Crystal & Symmetry & Theory & Remark & Formation enthalpy [eV per atom] & expt. \\
\hline
L12 Pd$_3$Y & Pm-3m, no. 221 & DFT (PBEsol) & - & -0.86 & formation enthalpy -316 kJ/mol, or -0.8188 eV/atom (direct synthesis calorimetry) \\
rhombohedral ScBS$_3$ & R-3c, no. 167 & DFT (PBEsol) & - & -1.09 & - \\
tetragonal MgIn$_2$Te$_4$ (magnesium indium telluride) & I-42m, no. 121 & DFT (r2SCAN) & - & -0.64 & - \\
orthorhombic MgSr$_2$Sb$_2$ & Cmc2$_1$, no. 36 & PET-OMat-S (machine-learned potential) & - & -0.92 & - \\
trigonal AuGeAs & P3m1, no. 156 & WC & - & 0.11 & - \\
monoclinic PtBaP$_2$ & P2/m, no. 10 & MACE-MPA-0 (machine-learned potential) & - & -0.91 & - \\
SbTe2Se3 & Pm & PET-OMAD-S (machine-learned potential) & - & -0.09 & - \\
orthorhombic Ga$_3$P$_2$As & Pmm2, no. 25 & AM05 & doubtful: it includes the strain energy of another functional's geometry & -0.38 & - \\
cubic VLi$_3$Te$_4$ & P-43m, no. 215 & LAK & - & -0.69 & - \\
tetragonal Co$_2$YBGe & I4mm, no. 107 & MACE-MPA-0 (machine-learned potential) & - & -0.52 & - \\
tetragonal MgCdCs$_2$I$_2$Br$_4$ & I4/mmm, no. 139 & r2SCAN+SOC & doubtful: it includes the strain energy of another functional's geometry & -1.64 & - \\
Na3NbS2Se2 & Fmm2 & r2SCAN+rVV10 & - & -1.25 & - \\
cubic IrMoV$_2$ & Fm-3m, no. 225 & hybrid DFT (HSE06) & - & -0.44 & - \\
rhombohedral YAsO$_3$ & R3m, no. 160 & SevenNet-0+D3(BJ) (machine-learned potential) & - & -2.44 & - \\
orthorhombic InAu$_2$Ba$_2$ & Immm, no. 71 & PET-MAD-S 1.6 (machine-learned potential) & - & -0.74 & - \\
orthorhombic AlMoNb$_2$ & Ama2, no. 40 & DFT (PBEsol) & - & -0.21 & - \\
trigonal Hg$_6$S$_3$SeTe$_2$ & P3m1, no. 156 & DFT-LDA & doubtful: it includes the strain energy of another functional's geometry & -0.19 & - \\
ZnZr6Sn & P-6m2 & DFT (PBEsol) & - & -0.28 & - \\
ilmenite-type ZnSnO3 & R-3 & MACE-MPA-0 (machine-learned potential) & - & -1.67 & - \\
tetragonal OsSc$_2$Mg$_3$ & P4/mmm, no. 123 & hybrid DFT (HSE06) & - & -0.29 & - \\
Ag2Zn2TeO6 & C2/m & DFT (r2SCAN) & - & -1.05 & - \\
tetragonal Sc$_2$SiSe & P4/mmm, no. 123 & MS2 & doubtful: it includes the strain energy of another functional's geometry & -1.20 & - \\
tetragonal Ag$_4$MgP$_2$ & P4$_2$/mnm, no. 136 & r2SCAN+D3(BJ) & - & -0.04 & - \\
orthorhombic PtNbTa & Fmmm, no. 69 & DFT-LDA & doubtful: it includes the strain energy of another functional's geometry & -0.39 & - \\
trigonal Mo$_2$ZrSe$_8$ & P-3m1, no. 164 & rVV10 & - & -0.27 & - \\
monoclinic HfSnS$_2$Se$_2$ & C2, no. 5 & DFT (PBEsol) & - & -0.71 & - \\
tetragonal InRu$_3$Si$_2$ & P4/mmm, no. 123 & optB88-vdW & doubtful: it includes the strain energy of another functional's geometry & -0.30 & - \\
AlGa3S2Se4 & Cm & PET-MAD-S 1.6 (machine-learned potential) & - & -0.80 & - \\
hexagonal Al$_3$PdMg$_3$Ge$_2$ & P-62m, no. 189 & revTPSS & - & -0.38 & - \\
hexagonal Co$_6$MgP$_4$ & P-6m2, no. 187 & DFT (r2SCAN) & - & -0.55 & - \\
monoclinic PbInTlBr$_2$I$_2$ & Cm, no. 8 & hybrid DFT (HSE06) & - & -0.83 & - \\
Ga6P3As2Sb & P-4m2 & PBEsol+D3 & doubtful: it includes the strain energy of another functional's geometry & -0.29 & - \\